Crystal & Space group & Case & experimental value & Theory & Remark & Result \\
\hline
wurtzite aluminum antimonide & - & -0.75% biaxial strain parallel to (0001) & unstrained AlSb (F-43m): highest zone-centre phonon 319 cm⁻¹ (infrared reststrahlen reflectivity) & DFT-PBEsol & without LO-TO splitting & highest phonon wavenumber at q = 0 (without LO–TO splitting) 322 1/cm \\
zinc blende cadmium sulfide & F$\bar{4}$3m, No. 216 & +1.5% biaxial strain parallel to (111) & - & DFT-PBE & - & lowest optical phonon frequency at Γ (imaginary shown as negative) 207.9 1/cm \\
InGaN2 & P3m1 & - & - & PET-MAD-S 1.6 (machine-learned potential) & without LO-TO splitting & highest phonon wavenumber at q = 0 (without LO–TO splitting) 659 1/cm \\
TaTiN$_2$ & P4/mmm, No. 123 & - & - & DFT (LDA) & - & atomic volume 9.8 Å³/atom \\
Fe$_3$Co$_2$Pt & P2/m, No. 10 & +1.5% biaxial strain parallel to (001) & - & revTPSS & - & theoretical band gap 0.00 eV \\
RuCoAl$_2$ & P4/mmm, No. 123 & -2.4% biaxial strain parallel to (001) & - & DFT (r2SCAN) & without LO-TO splitting & highest phonon wavenumber at q = 0 (without LO–TO splitting) 395 1/cm \\
ordered Zr$_{0.5}$Ti$_{0.5}$As & P$\bar{6}$m2, No. 187 & P$\bar{6}$m2 ordering, 9% unlike pairs & - & BLYP & - & atomic volume 20.1 Å³/atom \\
TiGe & P63/mmc & started as wurtzite & - & DFT-PBEsol & - & E$_{form}$ -0.16 eV/atom \\
CdSnGe$_2$O$_7$ & C2, No. 5 & uniaxial strain ε = -2% along [100] & - & DFT (r2SCAN) & - & longest center-to-vertex distance in the O coordination polyhedron 1.766 Å; average lateral strain 0.744 % \\
CaRhCrO$_4$ & P2$_1$2$_1$2$_1$, No. 19 & - & - & PBE+U & - & magnetic moment 0.00 Bohr magnetons per atom \\
lanthanum lutetium oxide & P6$_3$/mmc, No. 194 & - & - & MACE-MPA-0 (machine-learned potential) & - & C44 58.30 GPa; Hill-averaged Poisson ratio 0.311; longitudinal sound velocity v$_l$ (polycrystalline) 5.151 km/s; transverse sound velocity v$_t$ of the polycrystalline aggregate 2.695 km/s; Debye characteristic temperature from elastic data 354.7 K \\
Hf6TaC7 & R-3m & - & - & DFT-PBE & - & atomic volume 12.3 Å³/atom \\